DFT results

[PBE] In3Na5O4 (Pmm2): volume per atom = 18.8 Å³ per atom
[PBE] orthorhombic BaI₂ (Pnma), uniaxially strained by +0.75% along [100]: longest Ba–X distance (X = first-shell neighbor) = 3.643 angstrom, average transverse strain = -0.267 %
[SCAN] rhombohedral GaInO₃ (R32) (remark: doubtful: it includes the strain energy of another functional's geometry): heat of formation = -1.91 eV/atom
[PBE] orthorhombic Rb₂S₃ (Cmc2₁), -1% (100) biaxial strain: unit-cell edge length a = 7.618 angstrom, b-axis lattice constant = 10.59 angstrom, unit-cell parameter c = 7.860 angstrom, density ρ = 2.798 g cm⁻³, average nearest-neighbour interatomic distance = 2.588 angstrom, shortest Rb–neighbor distance in the first coordination shell = 3.267 angstrom [measured: Rb2S3 (Cmc21): a = 7.513, b = 10.375, c = 7.769 Å (diffraction, on the paper's own axes); unstrained Rb2S3 (Cmc21): density 2.68 g/cm³]
[r²SCAN] monoclinic ordered W₀.₅Mo₀.₅Pt (Pm), uniaxially strained by +4.5% along [001]: volume per atom = 15.6 Å³ per atom
[PBEsol] orthorhombic TaBiPb₂O₆ (Amm2): unit-cell edge length a = 8.067 angstrom, b-axis lattice constant = 6.326 angstrom, unit-cell parameter c = 6.524 angstrom, density ρ = 8.981 g cm⁻³, average nearest-neighbour interatomic distance = 2.068 angstrom
[EAM (force field)] hexagonal NiMg₂, +2.4% (101̄0) biaxial strain: E_strain = 4.933 meV/atom, average in-plane normal stress (+ tensile, − compressive) = 1.662 GPa
[PBE+D3(BJ)] hexagonal Na₃Sb (P6₃/mmc), under an applied pressure of 2 GPa: volume per atom = 25.9 Å³ per atom [measured: Na3Sb (P63/mmc) at ambient pressure: volume 29.48 Å³/atom (diffraction)]
[SevenNet-0+D3(BJ) (machine-learned potential)] monoclinic Sn₂GeSiO₈ (Pm) (remark: without LO-TO splitting): highest phonon wavenumber at q = 0 (without LO–TO splitting) = 832 1/cm
[GFN1-xTB (tight binding)] tetragonal HgCu₂I₄, -2.4% (100) biaxial strain: electron effective mass m* = 0.21 m₀
[MS2] 1T-VTe₂ (P3̄m1): total magnetic moment per atom = 0.43 Bohr magnetons per atom
[PBEsol] tetragonal FeMnSc₂Si₂ (P4̄m2): heat of formation = -0.69 eV/atom